Computed values

NbW2S4 in C2/m, no. 12 was studied in DFT-HSE06, where its volume equals 16.4 Å³/atom.

MoNi in Pmma, no. 51 was studied in revTPSS, where its density of states within about 0.2 eV of the Fermi level equals 0.888 states/eV per atom.

MnFeSi8 in Cmmm was studied in DFT-r2SCAN (remark: doubtful), where its volume equals 14.4 Å³/atom.

IrAl5 in Pmmm, no. 47 was studied in DFT-HSE06, where its formation energy equals -0.37 eV/atom.

GaAl4Sb5 in I-4 was studied in DFT-r2SCAN (remark: without LO-TO splitting), where its highest zone-center phonon frequency equals 314 cm-1.

Ir2Cu in I4/mmm, no. 139 was studied in DFT-PBEsol, where its volume equals 13.4 Å³/atom.

MgCdZn2S4 in P3m1 was studied in DFT-PBEsol, where its long-wavelength refractive index (mean over directions) equals 2.365.

CdSnS2 in P4/mmm, no. 123 was studied in PET-OMAD-S (machine-learned potential) (remark: without LO-TO splitting), where its highest zone-center phonon frequency equals 195 cm-1.

Within rev-vdW-DF2, RhNiAl2 in Cm, no. 8 (remark: doubtful: it includes the strain energy of another functional's geometry) is found to have a formation energy of -0.75 eV/atom.

Within PET-OMat-S (machine-learned potential), Cd3ZnS4 in P-43m (at 1.5 GPa) is found to have a volume of 23.9 Å³/atom.

In5Ga2P5As2 in R3m, no. 160 was studied in mTASK, where its calculated band gap equals 1.13 eV.

GeSi5 in P2/m, no. 10 was studied in revM11, where its calculated smallest direct gap equals 4.953 eV.

Within DFT-PBEsol, lead metatantalate (PbTa2O6) in P4/mmm, no. 123 (+2.25% uniaxial strain parallel to [001]) (remark: without LO-TO splitting) is found to have a highest zone-center phonon frequency of 819 cm-1.

Within SOGGA11, TiCu2Ga in F-43m, no. 216 is found to have a lowest optical phonon at the zone centre (negative if imaginary) of 157.4 cm⁻¹.

carbon dioxide (CO2) in R-3c, no. 167 was studied in HSE06+D3(BJ) (remark: without LO-TO splitting), where its highest zone-center phonon frequency equals 2444 cm-1. In the lab, CO2 (alpha-CO2 (cubic), Pa-3) shows a highest zone-centre phonon of 2344 cm⁻¹ (film, 65 K, infrared transmission spectroscopy).

Within DFT-r2SCAN, alpha-quartz silicon(IV) oxide (P = 12 GPa) is found to have a lattice constant a of 4.571 Å, a lattice constant c of 5.195 Å, a density of 3.185 g/cm³, a mean distance to the nearest neighbour of 1.599 Å, a shortest distance from O to its first shell of neighbours of 1.599 Å and a longest distance from O to its first shell of neighbours of 1.610 Å. In experiments on SiO2 (low quartz (α-quartz), P3121) at ambient pressure, a = 4.913 Å. In experiments on SiO2 (α-quartz (low quartz), P3121) at ambient pressure, the density is 2.65 g/cm³.